Mn2Ni (I4/mmm), (105) surface; r2SCAN meta-GGA; specific surface energy 1.68 J/m2
(100) chrysoberyl-type beryllium chromite surface; r2SCAN+rVV10 (remark: about 1.5 eV more on a face of like energy); electron affinity (semilocal DFT) 1.98 eV; semilocal ionization energy 4.58 eV
cubic magnesium germanide, point defect H_i; r2SCAN meta-GGA; effective volume of one added hydrogen atom 1.4 Å^3; change in total magnetization of the cell upon insertion of one H atom 0.00 μB
post-perovskite magnesium metagermanate, point defect Zn_i; r2SCAN, against HSE06's band edges; donor ionisation energy (E_C − E_D) 1.17 eV; depth of the defect's deepest level from the nearer band edge 1.19 eV
TlSc3O (Pm-3m); r2SCAN+rVV10; ρ 6.84 g cm⁻³; decomposition energy (negative if stable) -24 meV/atom; cohesion energy 5.15 eV per atom; N(E_F) 0.60 per eV per atom
Tm2BaTe4 (Pnma); HSE06 hybrid DFT (remark: 4f levels left out); calculated minimum direct band gap 1.41 eV; calculated fundamental gap including spin–orbit effects 1.17 eV
(112) alpha-tungsten monoboride surface; the study of adsorption in HSE06 (starting from r2SCAN's structures); CO adsorption energy (HSE06) -1.656 eV
Sb4Se2S (R-3m); r2SCAN+D4; ρ 5.72 g cm⁻³; decomposition energy (negative if stable) 32 meV/atom; N(E_F) 0.02 per eV per atom
(231) AlIr4 surface (I4/m); r2SCAN meta-GGA; work function 5.00 eV
Rb3S2H (P21/c); r2SCAN+rVV10; volume per atom 30.6 A^3/atom
FeCd6O8 (I4/mmm); r2SCAN meta-GGA (remark: the magnetic order is undecided); magnetization M 0.00 μB per atom
MnN (F-43m); r2SCAN meta-GGA; ΔE_f -0.44 eV per atom
Nb2C (diniobium carbide) (P-3m1); r2SCAN+rVV10; B_0 235 GPa
NbMg32Bi15O72 (P3); r2SCAN meta-GGA; ρ 6.24 g cm⁻³; decomposition energy (negative if stable) 1 meV/atom; cohesion energy 4.60 eV per atom
(11-22) gamma-pentaniobium trisilicide surface; DFT (PBEsol); specific surface energy 2.31 J/m2
Co12Zr2P7 (P-6); r2SCAN meta-GGA; magnetization M 0.35 μB per atom
Al3RuTh2 (P63/mmc); r2SCAN meta-GGA; ΔE_f -0.54 eV per atom
GaV4C3 (P63/mmc), point defect N_i; r2SCAN meta-GGA; interstitial nitrogen binding energy -0.62 eV; effective volume of one added nitrogen atom 4.1 Å^3; change in total magnetization of the cell upon insertion of one N atom 0.00 μB
Ruddlesden-Popper strontium orthotitanate; r2SCAN+rVV10; ΔE_f -3.42 eV per atom; vs expt.: formation enthalpy -2288 kJ/mol (298 K, Kubaschewski's thermochemical tables)
Zr3HfO8 (P1); r2SCAN meta-GGA; B_0 210 GPa
(10-11) Mg2BaCl6 surface (P-31m); HSE06, as a correction to r2SCAN+rVV10 (remark: about 0.4 eV less on a face of like energy); HSE06 depth of the valence band maximum below the vacuum level 8.60 eV; HSE06 electron affinity 1.66 eV
BaZnAsF (P4/nmm); HSE06 hybrid DFT; calculated electronic band gap 1.01 eV
AgCuS (Pnma), (110) surface; r2SCAN meta-GGA; specific surface energy 0.31 J/m2
Ni3Gd4C5 (C2/m); r2SCAN meta-GGA; ρ 7.99 g cm⁻³; decomposition energy (negative if stable) 30 meV/atom; cohesion energy 6.04 eV per atom; N(E_F) 0.40 per eV per atom
(110) Ir8TaAs23 surface (Pm); r2SCAN meta-GGA (remark: may be polar); specific surface energy 1.25 J/m2
Sn15Ti8CdO32 (Cm); r2SCANh; calculated electronic band gap 1.86 eV
Sr2TeS (R-3m); HSE06 hybrid DFT; calculated minimum direct band gap 3.14 eV
As2Te2S (R-3m), neutral point defect V_S; r2SCAN+rVV10; total magnetic moment difference (cell with one vacancy minus perfect cell) 0.00 μB
Sc5Sb4Se (Immm); r2SCAN meta-GGA; shear elastic modulus 45 GPa; E-modulus 111 GPa
AuI (gold(I) iodide) (P42/ncm); r2SCAN+rVV10; shear elastic modulus 8 GPa; E-modulus 21 GPa
ZrCa6O8 (Fm-3m); a hybrid's calculation of manganese's light (HSE06 ΔSCF on r2SCAN+U's structure, scaled to measurement); emission energy E_em of Mn²⁺ 2.101 eV
(110) HfHgLi2F8 surface (I-4); r2SCAN meta-GGA (remark: may be polar); specific surface energy 0.76 J/m2